We ran DFT-PBEsol on Pt4Ta3HfSi4 (Pm) and found that its volume is 15.1 Å³ per atom.
When RhLa2CaS6 (R-3) is calculated with DFT-r2SCAN, the volume is 23.0 Å³ per atom.
We ran DFT-r2SCAN on AlPdMg3 (Pmmn) and found that its volume is 19.3 Å³ per atom.
When ordered In0.25Al0.75As0.25Sb0.75 (Pm) is calculated with DFT-PBEsol, the volume is 28.9 Å³ per atom.
We ran PET-OMat-S (machine-learned potential) on MgMnZn6 (Amm2) (remark: doubtful: it relaxed to a cell whose proportions differ from the given one's by over 8%) and found that its volume is 15.2 Å³ per atom.
When Bi6Sn3SbAs2 (C2/m) is calculated with optPBE-vdW, the volume is 31.3 Å³ per atom.
When Cs2CuAs (Cmcm) is calculated with DFT-PBEsol, the volume is 33.4 Å³ per atom.
We ran DFT-r2SCAN on Si6CSn4Ge (P1) and found that its volume is 22.5 Å³ per atom.
We ran SevenNet-l3i5 (machine-learned potential) on CuGdO2 (R-3m) and found that its volume is 16.4 Å³ per atom.
We ran DFT-r2SCAN on SrSiV2O8 (P-3) and found that its volume is 13.3 Å³ per atom.
When PdTi4Hf2Sb (Pm) is calculated with PET-OMat-S (machine-learned potential), the volume is 18.3 Å³ per atom.
When B20 NiSi (P213) is calculated with DFT-PBEsol, the volume is 11.2 Å³ per atom. Measurements on NiSi (Pnma) find a volume of 12.09 Å³/atom (diffraction).